Calculated properties

compound	symmetry	case	method	remark	result	lab value
ZrPtSi	F-43m	-	rVV10	-	calculated minimum direct energy gap 1.859 eV	-
AuAg$_{3}$	Cmmm, no. 65	+3% uniaxial deformation along [001]	PBE	-	distance from silver to the furthest atom in its first coordination sphere 2.995 angstrom; average lateral strain -1.125 %	-
Bi$_{3}$SbTe$_{6}$	R3m, no. 160	-0.8% biaxial strain parallel to (0001)	PBE+D3(BJ)	-	mean atomic volume 32.8 Å^3/atom	-
WMoSe$_{4}$	Pmma, no. 51	(001) in-plane biaxial strain of +1%, no out-of-plane cell relaxation	PBE	-	calculated E$_{g}$ 0.83 eV	Mo0.5W0.5Se2 (monolayer, P63/mmc): optical gap 1.63 eV (monolayer, 12 K, photoluminescence)
Zr$_{2}$Ti$_{2}$Hf$_{3}$Si$_{5}$	C2, no. 5	-	PBEsol	-	DOS near E$_{F}$ (about ±0.4 eV) 0.702 states/eV per atom	-
Co$_{2}$GeWO$_{7}$	Cm, no. 8	-	PBE	-	highest spin moment of any atom 2.533 Bohr magnetons	-
InGa$_{2}$P$_{2}$As	Imm2, no. 44	+2.4% uniaxial deformation along [100]	PBEsol	-	mean atomic volume 22.9 Å^3/atom	-
IrMn	P4/mmm, no. 123	-1.5% uniaxial deformation along [110]	MACE-MPA-0 (machine-learned potential)	-	mean atomic volume 13.5 Å^3/atom	unstrained IrMn (P4/mmm): volume 13.53 Å³/atom (diffraction)
ZnSO$_{4}$	Pnma, no. 62	+0.8% uniaxial deformation along [010]	AM05	-	calculated E$_{g}$ 4.23 eV	-
monoclinic InSe	C2/m	-	LDA	without LO-TO splitting	ω$_{max}$(Γ) 218 cm^-1	InSe (gamma (layered), R3m): highest zone-centre phonon 227 cm⁻¹ (Raman)
Fe3Co2Ni	Cmmm	-	MACE-MPA-0 (machine-learned potential)	-	mean atomic volume 11.7 Å^3/atom	-
Hf2W	Cmmm	-	PBE	doubtful: it includes the strain energy of another functional's geometry	heat of formation 0.20 eV per atom	-
TiTa	Cmmm	-1.6% uniaxial strain along [100]	PBEsol	-	distance from titanium to the furthest atom in its first coordination sphere 2.806 angstrom; average lateral strain 0.676 %	-
w-BN	P6$_{3}$mc, no. 186	+3% uniaxial deformation along [0001]	PBEsol+D3(BJ)	-	static k value 7.0	unstrained BN (phase not stated): static permittivity 7.1 (298 K, from infrared measurement)
GeSi$_{2}$N$_{4}$	P2$_{1}$/m, no. 11	+3% biaxial strain parallel to (001)	PBEsol	-	lattice constant a 7.974 angstrom; b 3.054 angstrom; lattice constant c 7.698 angstrom; calculated density 3.818 g/cm^3; average nearest-neighbour interatomic distance 1.760 angstrom; minimum first-shell distance around Ge 1.834 angstrom	-
W$_{3}$Se$_{5}$S	-	freestanding sheet, both in-plane lattice constants changed by +2%	HSE06@PBE	-	calculated minimum direct energy gap 1.984 eV	-
orthorhombic tridymite (SiO$_{2}$)	C222$_{1}$, no. 20	under uniaxial strain of +4.5% in the [010] direction, other dimensions fixed	Tersoff (force field)	-	strain-induced change in total energy 13.28 meV/atom; tension-positive uniaxial stress 6.050 GPa	-
BAs	Fmm2, no. 42	-	GFN1-xTB (tight binding)	-	mean atomic volume 17.6 Å^3/atom	BAs (F-43m): volume 13.63 Å³/atom (diffraction)
Sr5Zn4Al	P4/mmm	-	SevenNet-l3i5 (machine-learned potential)	-	elastic stiffness constant C$_{44}$ 16.01 GPa	-
K2Mg3Ga3	R3m	+3.38% shear strain between [11-20] and [1-100]	PBEsol	-	DOS near E$_{F}$ (about ±0.2 eV) 0.317 states/eV per atom; strain-induced change in total energy 0.907 meV/atom; shearing stress 0.352 GPa	-
AgCuSn	I4/mmm, no. 139	-	BLYP	-	DOS near E$_{F}$ (about ±0.2 eV) 0.318 states/eV per atom	-
BaAg$_{2}$O$_{2}$	I4$_{1}$/amd, no. 141	+1% biaxial strain parallel to (110)	PBEsol	-	calculated E$_{g}$ 1.75 eV	-
Cu2InAlO4	P2/m	-	PBEsol	-	lowest Γ-point phonon frequency excluding acoustic modes (imaginary reported as negative) 53.84 cm^-1	-
α-SnSe	-	-	rVV10	-	heat of formation -0.47 eV per atom	formation enthalpy -21.7 kcal/mol (298 K, hot-zone calorimetry)